Compound, Space group, Case, Functional, Enthalpy of formation [eV atom⁻¹], experimental value
IrMn₂, Cmcm, -, r2SCAN meta-GGA, -0.41, -
GeHfNi, Pnma, -, DFT (PBEsol), -0.81, -
Au₁₅Sn₂Sr₂, R3̄m, -, r2SCAN meta-GGA, -0.31, -
CaPt5Si2, I4/mmm, -, r2SCAN meta-GGA, -0.67, -
CaO₆W₂, Imma, without spin polarization, HSE06 hybrid DFT, -2.30, -
B₂Mg₃Rh₄, P2/m, -, r2SCAN meta-GGA, -0.56, -
ordered CdSe₀.₅S₀.₅, P3m1, -, r2SCAN+rVV10, -0.75, -
CaFe2O4-type O₄SrY₂, -, -, r2SCAN meta-GGA, -3.63, -
AgGaHg₂Te₄, I4̄2m, -, r2SCAN+rVV10, -0.23, -
Bi₂Mo₂O₉, Pbcn, -, r2SCANh, -1.81, -
F₆GeLiNa, P312, -, r2SCAN+rVV10, -2.98, -
Mg₂O₃Sr, Cmc2₁, without spin polarization, r2SCAN meta-GGA, -2.87, -
InNdO₄Sr, I4mm, -, r2SCAN meta-GGA, -2.71, -
Fe₄O₁₂P₃, Cc, -, r2SCAN+U, -2.16, -
N₃Y₂Zr, P3̄m1, -, DFT (PBEsol), -1.90, -
CuSe2, Pnnm, -, r2SCAN meta-GGA, -0.13, "formation enthalpy -39.31 kJ/mol (powder, 298.15 K, EMF)"